According to PBE+D3, delafossite CuInO2 (R-3m) has a mean atomic volume of 14.3 Å³ per atom. When it is measured, the volume is 13.60 Å³/atom (diffraction).

At the GGA-PBE level, W (Im-3m) shows a mean atomic volume of 16.1 Å³ per atom. In the lab, W (Im-3m) shows a volume of 15.85 Å³/atom (diffraction).

According to r²SCAN, a (010)-cut slab of TiNbO$_{4}$ (~10 Å slab cut parallel to the {110} planes of the tetragonal parent structure) has an E$_{vac}$ − E$_{F}$ of 4.14 eV.

At the SCAN level, beta-moly disilicide (P6$_{2}$22) shows a theoretical smallest direct gap of 0.737 eV.

At the DFT-LDA level, KRbSn$_{2}$O$_{3}$ (R$\bar{3}$m) shows a mass per unit volume of 4.673 g/cm³, a mean nearest-neighbor separation of 2.293 Å, a lattice parameter a of 5.948 Å, a c lattice constant of 14.27 Å, a mean nearest-neighbour (NN) distance of rubidium for a coordination number of 6 of 2.933 Å and a mean nearest-neighbour (NN) distance of potassium for a coordination number of 6 of 2.974 Å.

At the r²SCAN level, NbNiAl$_{2}$ (I$\bar{4}$m2) (remark: doubtful: it includes the strain energy of another functional's geometry) shows a formation enthalpy of -0.27 eV/atom.

At the GGA-PBE level, bcc indium metal (111) (film thickness 7.7 Å) shows a theoretical band gap E$_{g}$ of 0.00 eV. Measurements on bulk In (I4/mmm) find a band gap of 0 eV (a metal, no gap).

According to GGA-PBEsol, Ti$_{3}$NbCN$_{3}$ (Cm) has a formation enthalpy of -1.55 eV/atom.

According to GGA-PBEsol, hafnium zirconate (001) (P2$_{1}$) (film thickness 10.4 Å) has an IP of 4.56 eV.

According to PBE0@PBE, BaSeS3 (P21/m) has a theoretical smallest direct gap of 2.539 eV.

According to r²SCAN, a neutral gallium-site vacancy ($\mathrm{V_{Ga}}$) (site 4 of 5) in Ga$_{5}$AlN$_{6}$ (Cm) (24-atom supercell) has a net spin magnetisation per cell of 3 Bohr magnetons and a maximum site-projected spin moment of 0.548 Bohr magnetons.

At the SCAN level, a neutral helium interstitial ($\mathrm{He_{i}}$) in Ge$_{5}$C (P3m1) (24-atom supercell) shows a mean density of states in a window of roughly ±0.4 eV centred on E$_{F}$ of 0.093 states/eV per atom.

At the GGA-PBE level, HfAl (11$\bar{2}$0) (P$\bar{6}$m2) (film thickness 10.7 Å) shows a surface energy γ of 1.38 J/m^2.

At the PET-OMat-S (machine-learned potential) level, WMo$_{2}$ (110) (I4/mmm) (film thickness 8.9 Å) shows a surface energy γ of 2.93 J/m^2.

At the r²SCAN+rVV10 level, a sheet of InSe (R3m) (3 layers) shows an IP of 5.76 eV.

According to GGA-PBEsol, a tin atom occupying an aluminum lattice site ($\mathrm{Sn_{Al}}$) (4-fold site) in ScAl$_{3}$C$_{3}$ (P6$_{3}$/mmc) (site fraction 1/18) has a substitution energy E$_{sub}$ of 2.37 eV.

According to DFT-LDA, a substitutional cesium impurity ($\mathrm{Cs_{Ac}}$) in fcc actinium (6.25% Cs doping) has a mean density of states in a window of roughly ±0.4 eV centred on E$_{F}$ of 1.471 states/eV per atom.

At the r²SCAN level, D023 titanium trialuminide (100) (film thickness 3.9 Å) shows a mean density of states in a window of roughly ±0.2 eV centred on E$_{F}$ of 0.818 states/eV per atom.

At the SCAN level, Ge2SiC3 (Cm) shows a theoretical smallest direct gap of 1.771 eV.

At the optB88-vdW level, a neutral Se vacancy (next to 3 Nb) in NbMoS2Se2 (P3m1) (24-atom cell) (remark: doubtful) shows a mean density of states in a window of roughly ±0.4 eV centred on E$_{F}$ of 0.234 states/eV per atom.

According to r²SCAN, RuNiAl$_{2}$ (110) (P4/mmm) (film thickness 8.4 Å) has a surface energy γ of 2.13 J/m^2.

At the GGA-PBEsol level, a neutral niobium-site vacancy ($\mathrm{V_{Nb}}$) in Nb$_{2}$CSn MAX phase (32-atom supercell, elemental reference states) shows an energy of formation of 3.12 eV.

At the GGA-PBEsol level, Ga2Al3AsSb4 (R3m) shows a formation enthalpy of -0.15 eV/atom.

At the r²SCAN level, RbSrAu$_{10}$ (P6/mmm) shows a mass per unit volume of 13.73 g/cm³, a mean nearest-neighbor separation of 2.897 Å, a lattice parameter a of 5.724 Å, a c lattice constant of 9.134 Å, a mean nearest-neighbour (NN) distance of rubidium for a coordination number of 18 of 3.546 Å and a mean nearest-neighbour (NN) distance of strontium for a coordination number of 18 of 3.539 Å.